Computed values

DFT (PBEsol) predicts that Zn2SSe [R-3m, #166] has a DOS within ~0.2 eV of E_F of 0.201 states/eV per atom.
SevenNet-l3i5 (machine-learned potential) predicts that CdZnTe2 [R-3m, #166] has a ΔE_f of -0.2 eV per atom.
PET-OMat-S (machine-learned potential) gives CoNi2Cu [R3m] a Voigt–Reuss–Hill shear modulus of 82.23 GPa, an isotropic Young's modulus in the Voigt–Reuss–Hill (VRH) scheme of 215.2 GPa, an elastic tensor component C11 of 331.4 GPa, an elastic tensor component C12 of 133.5 GPa, an elastic tensor component C13 of 104.5 GPa and an elastic tensor component C33 of 339.8 GPa.
r2SCAN+D3(BJ) gives cubic cadmium monosulfide [F-43m, #216] a calculated lowest direct bandgap of 1.564 eV. Experimentally, it has a band gap of 2.5 eV.
AM05 gives Sn2GeSiO8 [I-4, #82] a cell volume per atom of 10 Å³ per atom.
PET-OMAD-S (machine-learned potential) predicts that BiNbTe2 [P-3m1, #164] has an elastic tensor component C11 of 91.11 GPa, an elastic tensor component C12 of 39.28 GPa, an elastic tensor component C13 of 20.07 GPa, an elastic tensor component C33 of 71.75 GPa and an elastic tensor component C44 of -8.11 GPa.
DFT (PBEsol) gives AlCu [R-3m, #166] a calculated VBM–CBM gap of 0.0 eV. Experiment gives AlCu (C2/m) a band gap of 0 eV (metallic, no gap).
WC gives Cu2NiSn [Amm2, #38] (-1% equibiaxial strain in (001)) a DOS within ~0.2 eV of E_F of 0.442 states/eV per atom.
DFT-LDA predicts that YN [P4/nmm] (remark: doubtful: it includes the strain energy of another functional's geometry) has an energy difference ΔE vs. the rock salt (B1) structure of 501.1 meV per atom.
rVV10 predicts that L12 Ag3In has a cell volume per atom of 19 Å³ per atom. Experiment gives it a volume of 17.79 Å³/atom (diffraction).
DFT (PBE) gives chalcopyrite CuAlS2 [I-42d] (-1% uniaxial strain along [100]) a cell volume per atom of 19 Å³ per atom. In the lab, unstrained CuAlS2 (I-42d) shows a volume of 18.57 Å³/atom (diffraction).
DFT (PBEsol) predicts that Ba3ZrTi2O9 [P4/mmm, #123] (remark: doubtful) has a m_h* (harmonic average over directions) of 1.245 mₑ.
DFT-LDA predicts that a sheet of ZnBi2Te4 (+2.4% biaxial strain in its plane) has a calculated VBM–CBM gap of 0.6 eV.
DFT (PBE) predicts that NbW [Cmmm, #65] (under 3 GPa pressure) has an a of 3.216 Å, a lattice constant b of 4.536 Å, a lattice constant c of 4.585 Å, a crystallographic density D_x of 13.74 g/cm³, a mean nearest-neighbour distance of 2.780 Å and a d_min(Nb–first shell) of 2.780 Å.
DFT (r2SCAN) gives hexagonal barium metatitanate [P6_3/mmc, #194] (ε_[1-100] = -2%, uniaxial) a cell volume per atom of 13 Å³ per atom. Experimentally, unstrained BaTiO3 (P63/mmc) has a volume of 13.21 Å³/atom (296 K, diffraction).
DFT (r2SCAN) predicts that LiHg [P-6m2] has a calculated VBM–CBM gap of 0.0 eV.
rSCAN predicts that C15 ScAl2 has a DOS within ~0.2 eV of E_F of 0.579 states/eV per atom.
PBE+U predicts that KNdV3O8 [R-3, #148] has a ΔE_f of -2.5 eV per atom.
DFT-LDA predicts that SrTl [Pm-3m] has a DOS within ~0.2 eV of E_F of 0.547 states/eV per atom and an average Fermi velocity of 7.726 10⁵ m/s.
PBE+U gives Mg2Fe2OF6 [Fd-3m, #227] a ΔE_f of -2.8 eV per atom.
DFT (PBE) gives Sr2H3I [P-3m1, #164] a calculated lowest direct bandgap of 2.685 eV.
PBE+D3(BJ) predicts that BPO4 (boron orthophosphate) [I222, #23] (ε_[100] = +1.5%, uniaxial) has a CBM effective mass of 0.59 mₑ.
DFT-LDA predicts that SiGe [P-3m1, #164] has a CBM effective mass of 0.22 mₑ.
MACE-MPA-0+D3(BJ) (machine-learned potential) predicts that CdZnO2 [P3m1, #156] (remark: without LO-TO splitting) has a highest optical phonon frequency at Γ of 531 cm^-1.